rhombohedral LaAlO3 [R-3c] by TPSS → CBM effective mass 0.65 m_e
Be1 Cd1 S1 Se1 [P3m1] by PBEsol → CBM effective mass 0.15 m_e
Ge1 O6 Sr2 Ti1 [Fm-3m] by PBEsol (remark: doubtful) → CBM effective mass 1.46 m_e
alpha-Ga2O3 [R-3c] by PBEsol → CBM effective mass 0.23 m_e [experiment: Ga2O3 (alpha (corundum, rhombohedral), R-3c): electron mass 0.297 m_e (film, in the basal plane, infrared ellipsometry)]